{"compound": "trigonal Cd3Se2Te (11-20)", "space_group": "P3m1", "system": "film thickness 9.0 Å", "method": "PBE", "mean distance to the nearest neighbour [Å]": 2.668, "distance between the film's outermost nuclei [Å]": 7.618, "shortest distance between two atoms [Å]": 2.623}
{"compound": "hexagonal WTaN2", "space_group": "P-6m2", "system": "neutral native N interstitial (N_{i}), 36-atom supercell, referenced to the pure elements", "method": "PBE", "remark": "doubtful: it includes the strain energy of another functional's geometry", "formation energy [eV]": 3.77}
{"compound": "trigonal Al3P2As (11-20)", "space_group": "P3m1", "system": "film thickness 5.9 Å", "method": "LDA", "ionization potential [eV]": 5.56}
{"compound": "InAlAsBi", "space_group": "R3m", "method": "r2SCAN+D3(BJ)", "remark": "without LO-TO splitting", "highest zone-center phonon frequency [cm⁻¹]": 350}
{"compound": "L12 TiPd3", "method": "PBE", "remark": "doubtful: it includes the strain energy of another functional's geometry", "formation energy [eV per atom]": -0.62, "measured": "TiPd3 (P63/mmc): formation enthalpy -260 kJ/mol, or -0.674 eV per atom"}
{"compound": "stannite copper cadmium germanium selenide", "system": "neutral antisite Ge on the Cd sublattice (Ge_{Cd}), 32 atoms/cell", "method": "r2SCAN", "calculated gap between filled and empty levels [eV]": 0.000}
{"compound": "trigonal ordered W0.5Mo0.5S1.25Se0.75", "space_group": "P3m1", "system": "neutral antisite Se on the S sublattice (Se_{S}) (site 3 of 5), 36 atoms/cell", "method": "PBE+D3(BJ)", "calculated widest gap near the Fermi level [eV]": 0.645, "calculated gap between filled and empty levels [eV]": 0.645}
{"compound": "monoclinic Ta3GeSi5", "space_group": "C2", "method": "WC", "remark": "doubtful: it includes the strain energy of another functional's geometry", "formation energy [eV per atom]": -0.50}
{"compound": "rhombohedral ordered GaTe0.5Se0.5", "space_group": "R3m", "system": "two-dimensional (2D) nanosheet, 1 monolayer", "method": "PBE+D3(BJ)", "cleavage energy [J/m²]": 0.31}
{"compound": "hexagonal Ni6PGaSn", "space_group": "P-6", "method": "PBEsol", "volume [Å³ per atom]": 12.1}
{"compound": "orthorhombic VTiGe2 (100)", "space_group": "Immm", "system": "film thickness 5.3 Å", "method": "PET-MAD-S 1.6 (machine-learned potential)", "surface energy [J/m²]": 1.66}
{"compound": "monoclinic ordered LiGa0.5Al0.5O2", "space_group": "C2/m", "method": "PBEsol", "volume [Å³ per atom]": 8.5}
{"compound": "triclinic ordered Mg2Cd0.5Zn0.5As2", "space_group": "P1", "system": "neutral vacancy on the As sublattice (V_{As}) (next to 1 Cd, 4 Mg and 2 Zn), 30-atom supercell, referenced to the pure elements", "method": "PBEsol", "formation energy [eV]": 2.15}
{"compound": "monoclinic Ti3F6Br5Cl", "space_group": "C2", "method": "r2SCAN+D3(BJ)-ATM", "remark": "doubtful: the cell and its end members may not have kept one structure", "energy of mixing from TiF2Cl2 and TiF2Br2 in the Cmmm structure [meV/atom]": 0.228}
{"compound": "Pt2GeSi", "system": "(100) film, about 7 Å thick ({110} on the underlying tetragonal axes), with Sn for the outermost Ge", "method": "LDA", "calculated band gap [eV]": 0.00}
{"compound": "monoclinic AgIn (100)", "space_group": "C2/m", "system": "film thickness 11.9 Å", "method": "r2SCAN", "mean distance to the nearest neighbour [Å]": 2.932, "distance between the film's outermost nuclei [Å]": 10.39, "shortest distance between two atoms [Å]": 2.838}
{"compound": "rhombohedral ordered Ga0.6Al0.4P0.2As0.8 (11-20)", "space_group": "R3m", "system": "film thickness 6.0 Å", "method": "PBE", "surface energy [J/m²]": 0.69}
{"compound": "rhombohedral AlBN2 (11-20)", "space_group": "R3m", "system": "film thickness 4.3 Å", "method": "HSE06@PBE", "calculated smallest direct gap [eV]": 2.433}
{"compound": "rhombohedral ordered In0.6Al0.4P0.4As0.6", "space_group": "R3m", "method": "PBEsol", "transverse speed of sound in a polycrystal [km/s]": 2.692, "elastic Debye temperature [K]": 306.0}
{"compound": "orthorhombic Ti3CN2", "space_group": "Immm", "method": "PBEsol", "volume [Å³ per atom]": 9.5}
{"compound": "rhombohedral BiSb (bismuth antimonide)", "space_group": "R3m", "system": "(11-20) face, film thickness 11.2 Å", "method": "PBEsol+D3(BJ)", "work function [eV]": 4.25}
{"compound": "monoclinic Ge2Sb2Te5 (GST)", "space_group": "Cm", "system": "(010) face, film thickness 12.2 Å", "method": "LDA", "electron affinity [eV]": 4.36}
{"compound": "triclinic ordered Na0.5Li0.5CrO2", "space_group": "P-1", "method": "PBE", "lattice constant a [Å]": 2.932, "lattice constant b [Å]": 5.147, "lattice constant c [Å]": 5.408}
{"compound": "calcite-type chromium borate", "method": "r2SCAN", "largest spin moment on one atom [μB]": 2.903}
{"compound": "wurtzite tin carbide (11-20)", "space_group": "P6_3mc", "system": "H-capped slab of thickness 3.5 Å", "method": "vdW-DF-cx", "electron affinity [eV]": 1.60}
{"compound": "monoclinic aluminum niobate (001)", "space_group": "C2/m", "system": "film thickness 18.7 Å", "method": "WC", "ionization potential [eV]": 7.00}
{"compound": "trigonal AgGaO2 (silver gallium oxide)", "space_group": "P3m1", "system": "(11-20) face, film thickness 8.0 Å", "method": "WC", "remark": "doubtful: the cells may differ in a second way, such as a distortion that only some of them made, so their differences needn't come from the stated change", "surface energy [J/m²]": 0.03}
{"compound": "TiMo5", "space_group": "P2/m", "system": "(100) surface, 10.9 Å film", "method": "PBEsol", "surface energy [J/m²]": 3.48}
{"compound": "trigonal TaNbVN3", "space_group": "P3m1", "system": "neutral antisite Nb on the vanadium sublattice (Nb_{V}), 24-atom supercell, referenced to the pure elements", "method": "PET-OMat-S (machine-learned potential)", "formation energy [eV]": 0.00}
{"compound": "rhombohedral ordered Ba0.5Sr0.5O (11-20)", "space_group": "R-3m", "system": "film thickness 9.6 Å", "method": "HSE06@PBE", "electron affinity [eV]": 1.19}
{"compound": "orthorhombic ordered Cd0.25Mg0.75Se0.25Te0.75", "space_group": "Pmm2", "method": "PBE", "calculated band gap [eV]": 1.72}
{"compound": "orthorhombic VNbO4", "space_group": "Pmma", "system": "neutral vacancy on the O sublattice (v_{O}) (next to 1 Nb and 2 V), 24-atom supercell, referenced to the pure elements", "method": "PBE", "formation energy [eV]": 4.78}